Calculated properties

Calculations on the (11$\bar{2}$0) facet of monoclinic ordered Ga$_{0.4}$Al$_{0.6}$As (space group Cm, No. 8) (4.0 Å film) with PET-MAD-S 1.6 (machine-learned potential) yield a specific surface energy of 0.64 J/m2.
With GGA-PBEsol, we obtain for the (100) surface of HfZrO4 (space group Pmmn) (7.1 Å film) an electron affinity χ of 2.31 eV.
Measurements on HfO2 (P21/c) find a volume of 11.53 Å³/atom (diffraction). With GGA-PBE, we obtain for monoclinic HfO$_{2}$ (space group P2$_{1}$/c, No. 14) a volume per atom of 11.7 Å³ per atom.
Calculations on the (1 0 0) facet of tetragonal BeLiP (space group P4/nmm, No. 129) (3.6 Å film) with GGA-PBE yield a mean nearest-neighbour distance of 2.208 Å, a film thickness measured between the outermost atomic centers of 1.653 Å and a min. internuclear distance of 2.108 Å.
Calculations on a neutral vacancy on the As sublattice (site 4 of 4) in monoclinic Al$_{2}$GaBAs$_{4}$ (space group Pm, No. 6) (32-atom cell) with PBE+D3 yield a net spin magnetic moment per cell of 0.974 μB and a maximum local spin moment of 0.378 μB.
Calculations on TaNbO5 (space group Pmc21) with SevenNet-0 (machine-learned potential) yield a mixing energy relative to Ta$_{2}$O$_{5}$ and Nb$_{2}$O$_{5}$ in the Pbam structure of 2.396 meV atom⁻¹.
With GGA-PBEsol, we obtain for the neutral C interstitial in rhombohedral SbAs (space group R3m, No. 160) (32-atom cell, As-rich) a defect formation energy of 3.38 eV.
Calculations on monoclinic AlGa$_{2}$Sb$_{3}$ (space group Cm, No. 8) with GGA-PBEsol yield a volume per atom of 28.8 Å³ per atom.
Calculations on hexagonal MoSiC$_{2}$ (space group P6$_{3}$mc, No. 186) with GGA-PBE yield a cell parameter a of 3.113 Å, a c lattice constant of 11.18 Å, a mass density of 5.237 g/cc, a mean nearest-neighbour distance of 1.937 Å and a min. internuclear distance of 1.885 Å.
With PBE+D3, we obtain for a sheet of Bi4S3Te3 (space group C2/m) (2 layers) an E$_{vac}$ − E$_{VBM}$ of 5.09 eV.
Calculations on ε-InAu$_{3}$ with LDA yield an average DOS within approximately ±0.4 eV of the Fermi level of 0.281 states/eV per atom.
With GGA-PBE, we obtain for BaSr3Sc2Nb2O12 (space group P4mm) a volume per atom of 13.8 Å³ per atom.
With PBE+SOC, we obtain for an ultrathin sheet of Sc$_{3}$BiSe$_{2}$Te$_{3}$S (remark: doubtful) an E$_{vac}$ − E$_{VBM}$ of 5.68 eV.
Calculations on cubic ordered Sn$_{0.625}$Si$_{0.375}$ (space group P$\bar{4}$3m, No. 215) with HSE yield a computed energy gap of 0.24 eV.
Calculations on a neutral Si-on-Ge antisite (site 2 of 2) in monoclinic SnGeSiN$_{4}$ (space group Pm, No. 6) (28-atom cell) with HSE06@PBE yield a computed largest energy gap near the Fermi level of 3.155 eV and a computed occupied-unoccupied gap of 3.155 eV.
Calculations on a (001)-oriented film of Fe$_{2}$MgO$_{3}$ (about 13 Å thick, with Ni for the outermost Fe) with PBE+D2 (remark: doubtful) yield an average DOS within approximately ±0.2 eV of the Fermi level of 0.427 states/eV per atom, a spin polarisation of the electronic states near the Fermi level of -4.84 % and a maximum local spin moment of 3.365 μB.
Calculations on the (10-10) surface of RuNi2Si6 (space group P-3m1) (13.3 Å film) with PET-OMat-S (machine-learned potential) yield a specific surface energy of 1.29 J/m2.
With r²SCAN, we obtain for cubic ordered Si$_{0.375}$Ge$_{0.625}$ (space group P$\bar{4}$3m, No. 215) a volume per atom of 21.8 Å³ per atom.
In experiments on Ta2O5 (phase not stated), the formation enthalpy is -3.0969 eV/atom (298 K). With LDA, we obtain for Ta2O5 (space group Cmmm) a formation energy per atom of -3.19 eV per atom.
With GGA-PBE, we obtain for trigonal CdPbSSe (space group P3m1, No. 156) a computed energy gap of 0.61 eV.
Calculations on the (11$\bar{2}$0) facet of rhombohedral SnPbSSe (space group R3m, No. 160) (8.5 Å film) with GGA-PBE yield an E$_{vac}$ − E$_{VBM}$ of 4.53 eV.
With GGA-PBE, we obtain for a neutral vacancy on the As sublattice (6-fold site) in a sheet of As$_{2}$Se$_{3}$ (30-atom cell) a workfunction of 5.18 eV.
With LDA, we obtain for a sheet of Sb2SeTe2 (under +1.2% of biaxial strain in its plane) an E$_{vac}$ − E$_{VBM}$ of 5.19 eV.
With r²SCAN, we obtain for Cu substituting for Pd in C15 Laves phase BaPd2 (space group Fd-3m) (1 in 16) (remark: doubtful) an average DOS within approximately ±0.4 eV of the Fermi level of 0.290 states/eV per atom.
Calculations on the (10$\bar{1}$0) facet of hexagonal Ni$_{2}$HfSb (space group P6$_{3}$/mmc, No. 194) (3.6 Å film) with GGA-PBEsol yield a specific surface energy of 2.40 J/m2.
With r²SCAN, we obtain for the (11$\bar{2}$0) facet of rhombohedral Al$_{2}$NP (space group R3m, No. 160) (6.9 Å film) an E$_{vac}$ − E$_{VBM}$ of 5.50 eV.
With GGA-PBEsol, we obtain for the (1 1 0) facet of tetrataenite (NiFe) (3.5 Å film) an average DOS within approximately ±0.2 eV of the Fermi level of 1.032 states/eV per atom, a spin polarisation of the electronic states near the Fermi level of -65.88 % and a maximum local spin moment of 2.840 μB.
Calculations on the (111) surface of antifluorite Rb2S (space group Fm-3m) (18.1 Å film) with PBE+D4 yield a computed energy gap of 1.87 eV.
Calculations on the (0 1 0) facet of monoclinic NiPtTi$_{2}$Si$_{2}$ (space group P2$_{1}$/m, No. 11) (3.7 Å film) with GGA-PBE (remark: doubtful: it includes the strain energy of another functional's geometry) yield a specific surface energy of 2.14 J/m2.
Calculations on a neutral H interstitial in Li5SbO5 (space group C2/m) (44-atom cell) with r²SCAN (remark: doubtful: the moment doesn't fit the electron count, so bands are partly filled on this k-mesh) yield a net spin magnetic moment per cell of 0.885 μB and a maximum local spin moment of 0.228 μB.
With GGA-PBE, we obtain for the (1 1 0) facet of fct PtCo (9.5 Å film) a specific surface energy of 2.16 J/m2.
With GGA-PBEsol, we obtain for monoclinic ordered CsK$_{0.5}$Rb$_{0.5}$S$_{3}$ (space group Cm, No. 8) a volume per atom of 30.3 Å³ per atom.